First-principles data

cristobalite-type AlPO<sub>4</sub> [I-4], +2.25% uniaxial strain along [100] by HSE06 hybrid DFT -> mean atomic volume 16.4 Å3/atom [expt.: unstrained AlPO4 (P3221): volume 12.88 Å³/atom (298 K, diffraction)]
tetragonal Y<sub>5</sub>RuAl<sub>4</sub> [P4/mmm] by PET-MAD-S 1.6 (machine-learned potential) -> mean atomic volume 22.7 Å3/atom
rhombohedral Ca<sub>2</sub>SeTe [R-3m] by DFT (PBEsol) -> mean atomic volume 28.1 Å3/atom
2H-CuAlO<sub>2</sub> by DFT (PBEsol) -> mean atomic volume 9.9 Å3/atom [expt.: volume 9.99 Å³/atom (diffraction)]
monoclinic H<sub>2</sub>SO<sub>4</sub> [C2/c] by PET-OMAD-S+D3(BJ) (machine-learned potential) -> mean atomic volume 10.6 Å3/atom [expt.: volume 11.15 Å³/atom (diffraction)]
Ta2WN3 [P-62c] by PET-OMat-S (machine-learned potential) -> mean atomic volume 11.4 Å3/atom
BaCaGa4O8 [Imm2], at 15 GPa by DFT (PBEsol) -> mean atomic volume 12.2 Å3/atom [expt.: BaCaGa4O8 (Imm2) at ambient pressure: volume 14.01 Å³/atom (293 K, diffraction)]
LaW2Si2C [P4/mmm] by r2SCAN+SOC -> mean atomic volume 16.4 Å3/atom